DFT results

Within AM05, the point defect Ta_Ba in cubic perovskite BaFeO3 (site fraction 1/8) (remark: doubtful) is found to have a M_tot per cell of 27.37 μ_B.

Within GGA-PBEsol, CoSeS (001) [P213, cubic] (8.3 Å thin film) is found to have a calculated bandgap energy of 0.00 eV.

Within GGA-PBEsol, a neutral N interstitial in RuCo2NiAl4 [P4/mmm] (32-atom cell, from the pure elements) is found to have a ΔE_f of 1.17 eV.

CsRbCdPb [Ama2, orthorhombic] was studied in PET-OMat-S (machine-learned potential), where its B_0 equals 9 GPa.

Within WC, Mg2RhAu (110) [P4/mmm, tetragonal] (6.9 Å thin film) is found to have a DOS near E_F (about ±0.2 eV) of 0.417 states/eV per atom.

InGa3P3Sb (11-20) [P3m1, trigonal] (6.0 Å thin film) was studied in HISS+SOC (remark: doubtful: it includes the strain energy of another functional's geometry), where its specific surface energy equals 0.66 J/m².

Nb2MoCo [Fm-3m, cubic] was studied in GGA-PBEsol, where its DOS near E_F (about ±0.2 eV) equals 0.803 states/eV per atom, its ⟨v_F⟩ equals 3.326 10⁵ m/s, its spin polarization ratio near the Fermi energy equals 36.80 %, its G_H equals 83.36 GPa, its E_VRH equals 221.8 GPa and its single-crystal elastic constant C11 equals 333.7 GPa.

Within LDA, W2SSe3 [Pmm2, orthorhombic] is found to have a calculated largest energy gap near the Fermi level of 0.864 eV and a calculated HOMO-LUMO gap of 0.864 eV.

Within GGA-PBEsol, Fe2AlB2 MAB phase is found to have an atomic volume of 8.9 Å^3/atom. Experimentally, Fe2AlB2 (Cmmm) has a volume of 9.28 Å³/atom (diffraction).

BeZn2SeTe2 (11-20) [P3m1, trigonal] (8.2 Å thin film) was studied in HISS, where its CBM depth below vacuum equals 3.01 eV.

The (0001) surface of MnFe4 [R-3m] (12.1 Å film) was studied in optPBE-vdW, where its DOS near E_F (about ±0.2 eV) equals 1.196 states/eV per atom, its spin polarization ratio near the Fermi energy equals 23.03 % and its maximum spin magnetic moment on a single atom equals 2.580 μ_B.

CoCu2 (11-20) [P-6m2, hexagonal] (6.2 Å thin film) was studied in r²SCAN, where its work function φ equals 4.46 eV.

Within WC, Pd3Au12In [P4/mmm, tetragonal] is found to have a DOS near E_F (about ±0.4 eV) of 0.326 states/eV per atom.

FeIr2Ni [I-4m2, tetragonal] was studied in GGA-PBEsol, where its single-crystal elastic constant C12 equals 211.2 GPa, its single-crystal elastic constant C13 equals 210.8 GPa, its single-crystal elastic constant C33 equals 466.6 GPa, its single-crystal elastic constant C44 equals 177.9 GPa, its maximum spin magnetic moment on a single atom equals 2.265 μ_B and its VRH Poisson's ratio equals 0.283.

Within HSE, Ta3C2 (11-20) [R-3m, rhombohedral] (7.8 Å thin film) is found to have a calculated bandgap energy of 0.00 eV.

LaScAl2 [Fm-3m, cubic] was studied in r2SCAN+rVV10, where its DOS near E_F (about ±0.4 eV) equals 0.441 states/eV per atom.

The point defect Vac_Os^× in OsClBr3 [Cc, monoclinic] (30-atom supercell) was studied in rVV10, where its M_tot per cell equals 11.93 μ_B and its maximum spin magnetic moment on a single atom equals 1.480 μ_B.

CdZnS2 (110) [Pmn21, orthorhombic] (3.4 Å thin film) was studied in HSE, where its calculated bandgap energy equals 3.39 eV.

Ta3Nb4Rh (110) [P4/mmm, tetragonal] (11.5 Å thin film) was studied in GGA-PBEsol, where its DOS near E_F (about ±0.2 eV) equals 1.148 states/eV per atom.

The point defect Mg_In in HfAuIn [P-6m2, hexagonal] (site fraction 1/12) was studied in r²SCAN (remark: doubtful: the cells may differ in a second way, such as a distortion that only some of them made, so their differences needn't come from the stated change), where its DOS near E_F (about ±0.4 eV) equals 0.457 states/eV per atom.

In2GaAs2Sb [I-4m2] was studied in GGA-PBEsol, where its atomic volume equals 28.3 Å^3/atom.

Within r²SCAN, Mg2RhSi (11-20) [P63/mmc, hexagonal] (10.4 Å thin film) is found to have a work function φ of 4.26 eV.

A (100)-oriented film of KMnF3 (≈9 Å thick, F → Br substitution at the outermost F sites) was studied in HSE, where its CBM depth below vacuum equals 3.04 eV.

Within HISS, Cd3HgSeTe3 (010) [Cm, monoclinic] (4.5 Å thin film) is found to have a CBM depth below vacuum of 3.36 eV.

TaNbRu3 [Cmcm] was studied in MACE-MPA-0 (machine-learned potential), where its atomic volume equals 15.9 Å^3/atom.

Within GGA-PBEsol, MnPtGe [P-6m2, hexagonal] is found to have a min. optical phonon freq. at Γ (imag. as negative) of 69.37 1/cm.

Within r2SCAN+rVV10, the point defect Vac_Sn^× in ScPtNiSn [F-43m, cubic] (32 atoms per supercell, pure elements as reference) (remark: doubtful: it includes the strain energy of another functional's geometry) is found to have a ΔE_f of 2.87 eV.

Within DD-RSH-CAM, BaLaAgS3 [C2/m] is found to have a calculated largest energy gap near the Fermi level of 2.536 eV and a calculated HOMO-LUMO gap of 2.536 eV.

The (010) surface of Fe2PtNi4 [Cm] (3.9 Å film) was studied in PET-OMat-S (machine-learned potential), where its specific surface energy equals 2.24 J/m².

Within r²SCAN, Cs2Tl3Br5 [C2/m, monoclinic] is found to have a lattice parameter a of 17.52 Å, a cell length b of 4.781 Å and a lattice parameter c of 12.46 Å.

The point defect Vac_Ga^× (5-fold site) in La2CuZn4Ga3 [P-4m2, tetragonal] (30 atoms per supercell, pure elements as reference) was studied in r²SCAN, where its ΔE_f equals 2.00 eV.

The (100) surface of Ni6SbTe2 [I4mm] (5.6 Å film) was studied in HSE (remark: doubtful: it includes the strain energy of another functional's geometry), where its specific surface energy equals 1.10 J/m².